Simulation summary

When ordered AgZnAl0.5Ga0.5Se3 [P1] (-4.5% uniaxial strain along [010]) is calculated with DFT (PBEsol), the energy difference ΔE with respect to the unstrained lattice is 9.171 meV/atom and the uniaxial normal stress (compression negative) is -2.605 GPa.
We ran GLLB-SC on BaGeNa2SSe3 [Cm] (+2% biaxial strain in the (001) plane) and found that its electron effective mass m* is 0.56 m_0.
We ran GLLB-SC on F9GaSc2 [P-3m1] and found that its calculated Eg (direct) is 11.38 eV.
When Fe2MgNb [Fm-3m] is calculated with hybrid DFT (HSE06) (remark: doubtful: the cell is unstable against strain in DFT), the arithmetic mean of the Voigt and Reuss shear moduli is 43.78 GPa, the E_Hill is 116.0 GPa, the elastic stiffness coefficient c11 is 140.0 GPa, the elastic stiffness coefficient c12 is 95.13 GPa, the elastic stiffness coefficient c44 is 68.33 GPa and the Poisson's ratio νH in the Hill approximation is 0.324.
We ran vdW-DF3-opt2 on YAl5As5Se [P1] and found that its DOS within ~0.4 eV of EF is 0.192 states/eV per atom.
When Sr2HfNiO6 [P4/mmm] (-1.5% biaxial strain in the (110) plane) is calculated with DFT (PBEsol), the average volume per atom is 12 Å³ per atom.
We ran r²SCAN+rVV10 on Nb2S3Se3W [P3m1] (remark: doubtful: it includes the strain energy of another functional's geometry) and found that its formation energy from the elements is -0.9 eV/atom.
When Cu2Se2TeTi [Imm2] is calculated with DFT (r2SCAN), the theoretical density is 5.441 g/cm³, the average nearest-neighbour interatomic distance is 2.432 Å, the lattice constant a is 4.059 Å, the cell length b is 11.87 Å, the lattice parameter c is 5.833 Å and the mean distance d_avg of the 4 nearest atoms from the Ti site is 2.531 Å.
When Hf4S [Pm-3m] is calculated with DFT (r2SCAN), the bulk elastic modulus is 136 GPa.
When AgPt5 [P-62m] is calculated with SevenNet-l3i5 (machine-learned potential), the average volume per atom is 16 Å³ per atom.
We ran PET-OMat-S (machine-learned potential) on Cu2S3SiTeZn [Amm2] (Cm order with 42% unlike pairs) and found that its formation energy from the elements is -0.4 eV/atom.
We ran DFT (r2SCAN) on Pb2SSnTe2 [I4/mmm] and found that its orientationally averaged effective hole mass (harmonic average) is 0.107 m_0.
We ran hybrid DFT (HSE06) on As2Ba3OZn [P4/mmm] (at 2 GPa) and found that its calculated bandgap energy is 1.0 eV.
We ran DFT (PBEsol) on AlSeZr3 [Cmcm] and found that its average volume per atom is 21 Å³ per atom.
When OTiY3 [Pm-3m] (on the lattice of Y3ZrO) is calculated with DFT (r2SCAN), the DOS within ~0.2 eV of EF is 0.829 states/eV per atom, the DOS spin polarization near EF is -21.49 %, the arithmetic mean of the Voigt and Reuss shear moduli is 40.52 GPa, the E_Hill is 102.1 GPa, the elastic stiffness coefficient c11 is 101.0 GPa and the elastic stiffness coefficient c12 is 55.72 GPa.
We ran vdW-DF2 on CdI3Na [R-3] (-2% biaxial strain in the (0001) plane) and found that its average volume per atom is 39 Å³ per atom.
When ordered Cd0.25Mg0.5Zn0.25S [P3m1] (P3m1 order with 20% unlike pairs) is calculated with DFT (r2SCAN), the average volume per atom is 23 Å³ per atom.
We ran DFT (r2SCAN) on LaTlS2 [R-3m] and found that its average volume per atom is 29 Å³ per atom.
We ran DFT (LDA) on Au2BaHfSe4 [I222] and found that its calculated bandgap energy is 0.9 eV.
We ran DFT (LDA) on AlAs2Ga2P [Imm2] and found that its average volume per atom is 22 Å³ per atom.
We ran PET-OMat-S+D3(BJ) (machine-learned potential) on CsSe3 [P-1] (+1.6% uniaxial strain along [001]) and found that its average volume per atom is 34 Å³ per atom.
When Ca3Y [Cmmm] (at 6 GPa) is calculated with DFT (r2SCAN), the longest Ca bond length in the first coordination shell is 4.112 Å and the volume change is -18.89 %.
When BaZnBiH [P3m1] is calculated with RPA@r²SCAN (remark: doubtful: it includes the strain energy of another functional's geometry), the formation energy from the elements is -0.7 eV/atom.
We ran PET-OMat-S (machine-learned potential) on LaZn2GaAl [Imm2] (at 2 GPa) and found that its average volume per atom is 20 Å³ per atom.
When ordered Hg0.75Mg0.25S [Amm2] (+1.2% shear strain between [001] and [010]) is calculated with hybrid DFT (HSE06), the average nearest-neighbour interatomic distance is 2.513 Å, the shortest Hg–neighbor distance in the first coordination shell is 2.549 Å and the longest Hg bond length in the first coordination shell is 2.572 Å.
When ordered ZrPtGa0.5Al0.5 [P-6m2] is calculated with DFT (PBEsol), the DOS within ~0.2 eV of EF is 0.537 states/eV per atom.
We ran HSE06+D3 on C14H12N2O4 [P-1] (-1.6% biaxial strain in the (001) plane) and found that its lattice constant a is 3.782 Å, its cell length b is 8.709 Å, its lattice parameter c is 9.897 Å, its theoretical density is 1.505 g/cm³, its average nearest-neighbour interatomic distance is 1.131 Å and its shortest O–neighbor distance in the first coordination shell is 1.056 Å. As measured, C14H12N2O4 (P-1) has a = 3.804, b = 8.874, c = 9.876 Å (single crystal, 150 K, single-crystal diffraction, on the paper's own axes).
We ran rSCAN on B2 AlCo [Pm-3m] and found that its Fermi velocity averaged over the Fermi surface is 3.134 10⁵ m/s.
When Cs5AuO2Te [P4/mmm] (+1.5% uniaxial strain along [001], other dimensions held) is calculated with DFT (PBEsol), the E_onset (α = 10 μm⁻¹) is 2.563 eV, the 589 nm reflectivity is 16.31 %, the real part of the complex refractive index at 589 nm is 2.353, the k (589 nm) is 0.058, the real part of the complex refractive index at 193 nm is 1.555 and the k (193 nm) is 1.068.
When RhSnTe [P2_1/c] (at 1.5 GPa) is calculated with PET-OMat-S (machine-learned potential), the average volume per atom is 23 Å³ per atom.
When Ag2Bi2O4Se2Zr [I4/mmm] (+1.5% biaxial strain in the (001) plane) is calculated with BEEF-vdW, the E_onset (α = 10 μm⁻¹) is 1.589 eV, the 589 nm reflectivity is 35.50 %, the real part of the complex refractive index at 589 nm is 3.748, the real part of the complex refractive index at 193 nm is 1.613 and the k (193 nm) is 2.069.
We ran hybrid DFT (HSE06) on Cu8ScSi8U3 [I4mm] (+4.5% biaxial strain in the (001) plane) and found that its net magnetic moment μ is 0.3 μ_B/atom.